crystal & symmetry & case & experimental value & method & remark & result \\
\hline
ZnTiO3 & Pna21 & +1.5% biaxial strain in the (001) plane & - & PBE & doubtful & a-axis lattice constant 5.427 Å; shortest Zn–X distance (X in the first shell) 1.992 Å; longest Zn bond length in the first coordination shell 2.133 Å \\
Br$_3$Cl$_3$Cs$_2$Sn$_2$ & P$\bar{4}$m2 & - & - & PBE & - & ΔE$_f$ -1.4 eV atom⁻¹ \\
Fe$_4$STe$_3$ & Pmm2 & (100) in-plane biaxial strain of +2% & - & BLYP & doubtful: it relaxed to a cell whose proportions differ from the given one's by over 8% & near-Fermi-level density of states (DOS, window half-width ≈ 0.2 eV) 0.875 states/eV per atom; spin polarization near the Fermi level 9.17 %; highest spin moment of any atom 2.703 μB; elastic strain energy 13.15 meV per atom; mean biaxial stress (tension positive) 1.303 GPa \\
Na$_2$NbO$_6$Ta & R3 & (0001) in-plane biaxial strain of +1.5% & - & PBE & - & strain along the (0001) plane normal -0.900 % \\
Cd$_3$MgS$_2$Se$_2$ & P3m1 & - & - & PBEsol & - & ΔE$_f$ -0.8 eV atom⁻¹ \\
Mo$_3$N$_6$TaW$_2$ & P3m1 & (11$\bar{2}$0) in-plane biaxial strain of +1.5% & - & rSCAN & - & near-Fermi-level density of states (DOS, window half-width ≈ 0.4 eV) 0.647 states/eV per atom \\
CrHfTa$_2$W$_2$ & C2/m & - & - & PBE+SOC & - & near-Fermi-level density of states (DOS, window half-width ≈ 0.2 eV) 0.505 states/eV per atom \\
CrO$_2$S$_2$Ta & Cmmm & in the unit cell of CrVO$_2$S$_2$ & - & LDA & - & near-Fermi-level density of states (DOS, window half-width ≈ 0.2 eV) 0.391 states/eV per atom; spin polarization near the Fermi level 40.57 %; highest spin moment of any atom 2.393 μB \\
CdHgSe$_2$ & P$\bar{4}$m2 & - & - & Stillinger-Weber (force field) & - & atomic volume 28 Å^3/atom \\
AlNO$_4$ & P6$_3$mc & - & - & SevenNet-l3i5 (machine-learned potential) & - & softest optical mode frequency at q = 0 (negative if unstable) -166.5 1/cm \\
FeNbO$_6$Pb$_2$ & P4/mmm & - & PbFe0.5Nb0.5O3 (alloy, rhombohedral perovskite, R3): ordered moment 0.8 μB (polycrystal, for Fe, 77 K, neutron diffraction) & PBEsol & - & near-Fermi-level density of states (DOS, window half-width ≈ 0.2 eV) 0.323 states/eV per atom; spin polarization near the Fermi level -48.20 %; highest spin moment of any atom 2.939 μB \\
BiIn & P4/nmm & -1.2% [001] uniaxial strain & - & PBE+D3(BJ) & - & softest optical mode frequency at q = 0 (negative if unstable) 51.49 1/cm \\
YMnWO6 & C2/c & - & - & PBE+U & - & highest spin moment of any atom 3.850 μB \\
MoS$_2$Se$_2$Ta & P3m1 & P = 1.5 GPa & - & PBE+D3(BJ) & - & atomic volume 19 Å^3/atom \\
HfN$_2$Ta & P$\bar{6}$m2 & - & - & PBE & - & ΔE$_f$ -1.6 eV atom⁻¹ \\
Al$_2$Cu & P4/mmm & - & Al2Cu (I4/mcm): volume 14.96 Å³/atom (diffraction) & LDA & - & atomic volume 15 Å^3/atom \\